Simulation summary

In the lab, HgSe (F-43m) shows a highest zone-centre phonon of 133 cm⁻¹ (90 K, Raman scattering). When tiemannite (mercury selenide) is calculated with MACE-MPA-0+D3(BJ) (machine-learned potential) (remark: without LO-TO splitting), the highest optical phonon frequency at Γ is 116 cm^-1.
We ran PET-OMAD-S (machine-learned potential) on tetragonal Sc₅Sb₄Se (space group No. 87) (remark: without LO-TO splitting) and found that its highest optical phonon frequency at Γ is 233 cm^-1.
We ran PBEsol on monoclinic Li₂Y₂SiS₆ (space group No. 9) (remark: without LO-TO splitting) and found that its highest optical phonon frequency at Γ is 536 cm^-1.
In the lab, unstrained InSe (P63/mmc) shows a highest zone-centre phonon of 227 cm⁻¹ (micro-Raman at room temperature). When β-indium monoselenide (uniaxially strained by +2% along [0001]) is calculated with optPBE-vdW (remark: without LO-TO splitting), the highest optical phonon frequency at Γ is 213 cm^-1.
We ran SevenNet-l3i5+D3(BJ) (machine-learned potential) on trigonal ZnSc₂GeO₆ (space group No. 164) (remark: without LO-TO splitting) and found that its highest optical phonon frequency at Γ is 760 cm^-1.
We ran PBEsol on orthorhombic Ca₂PtAu (space group No. 38) (ε = +2.4% along [100], all other strain components zero) (remark: without LO-TO splitting) and found that its highest optical phonon frequency at Γ is 203 cm^-1.
When cubic Pt₂Zn (space group No. 227) is calculated with PBEsol (remark: without LO-TO splitting), the highest optical phonon frequency at Γ is 285 cm^-1.
When orthorhombic Ga₂BN₃ (space group No. 44) (2.5 GPa) is calculated with MACE-MPA-0 (machine-learned potential) (remark: without LO-TO splitting), the highest optical phonon frequency at Γ is 856 cm^-1.